Simulation summary

Crystal, Space group, Functional, Result, observed
CoRh5Ir4, P4/mmm, r²SCAN, largest local spin moment inside an integration sphere 2.19 μ_B, -
Mn4Pd5In, Pmmm, r²SCAN, largest local spin moment inside an integration sphere 4.15 μ_B, -
PbMnH2Cl8, C2/m, r2SCAN+U+rVV10, largest local spin moment inside an integration sphere 3.11 μ_B, -
Pt2RhO6, C2/m, r2SCAN+rVV10, largest local spin moment inside an integration sphere 0.32 μ_B, -
NaPaTe2, R-3m, r2SCAN+rVV10, largest local spin moment inside an integration sphere 1.47 μ_B, -
Mg2CrPd5, Pbam, r²SCAN, largest local spin moment inside an integration sphere 3.35 μ_B; energy difference E_non-AM − EAM between the most stable non-altermagnetic and altermagnetic orders -24 meV per magnetic atom, -
Co5Mn3O16, Cm, r2SCAN+U, largest local spin moment inside an integration sphere 2.58 μ_B, -
Na2MnNpSe4, P2/m, r²SCAN, largest local spin moment inside an integration sphere 4.45 μ_B, -
RbIrTeO6, P312, r²SCAN, largest local spin moment inside an integration sphere 0.83 μ_B, -
Pb2CoTeO6, R-3, r2SCAN+U, largest local spin moment inside an integration sphere 2.63 μ_B, "Pb2CoTeO6 (monoclinic ordered double perovskite, P21/c): ordered moment = 2.43 μB (for Co, 5 K, neutron powder diffraction)"
KTlFe2Br8, P-1, r2SCAN+U+rVV10, largest local spin moment inside an integration sphere 3.89 μ_B, -
Ti3Zn2Ga2, Cmmm, r²SCAN, largest local spin moment inside an integration sphere 0.75 μ_B, -